Simulation summary

| Compound | Symmetry | Case | Functional | Remark | Result | lab value |
|---|---|---|---|---|---|---|
| Bi₂NbVO₈(100) slab | I4̄m2 | 3.7 Å thick film | r2SCAN | - | calculated lowest direct bandgap 3.697 eV | - |
| Sn₂Sb₂Te₅(010) slab | Cm | 6.2 Å thick film | PBEsol | - | surface energy 0.18 J/m2 | - |
| GaAl₂PAs₂ | P3m1 | - | r2SCAN | - | calculated largest eigenvalue gap in the neighborhood of the Fermi level 1.649 eV; calculated occupied-unoccupied gap 1.649 eV | - |
| CsBe₂BO₃F₂ | R32 | - | PBE | - | calculated largest eigenvalue gap in the neighborhood of the Fermi level 5.981 eV; calculated occupied-unoccupied gap 5.981 eV | optical gap = 8.23 eV (UV absorption edge) |
| Ga3AlAs4 | P3m1 | (11-20) surface, 4.0 Å film | PBEsol | - | nearest-neighbor distance averaged over all atoms 2.408 Å; film thickness measured between the outermost atomic centers 2.485 Å; minimum nearest-neighbour distance 2.406 Å | - |
| Pt₂SSe₃ | Pm | two-dimensional structure, 1L nanosheet | rev-vdW-DF2 | - | calculated bandgap 1.35 eV | - |
| Pb₄SnS₂Te₃ | C2/m | S(Pb)⁰ defect (next to 6 Te), cell size N_atoms = 30 | HSE06@PBE | - | calculated largest eigenvalue gap in the neighborhood of the Fermi level 0.516 eV; calculated occupied-unoccupied gap 0.516 eV | - |
| AgCuAl | I4mm | - | PBE | - | a-axis length 3.156 Å; cell length c 8.908 Å; ρ 7.425 g/cm3; nearest-neighbor distance averaged over all atoms 2.622 Å; minimum nearest-neighbour distance 2.560 Å | - |
| Sn₂GeSi₅ | R3m | As(Si) defect (site 5 of 5), 1 out of 20 | PBEsol | doubtful: it includes the strain energy of another functional's geometry | substitution energy 0.23 eV | - |
| InGa₅P₃Sb₂As | Pm | - | PET-OMat-S (machine-learned potential) | - | E_f -0.25 eV/atom | - |
| ZrSi2-type hafnium disilicide | - | Hf(Si)⁰ defect (next to 6 Hf and 2 Si), cell size N_atoms = 30 | optB86b-vdW | - | DOS within ~0.4 eV of E_F 0.273 states/eV per atom | - |
| pyrite-type palladium diarsenide(001) slab | - | 8.9 Å thick film | PBE | doubtful: it includes the strain energy of another functional's geometry | surface energy 0.86 J/m2 | - |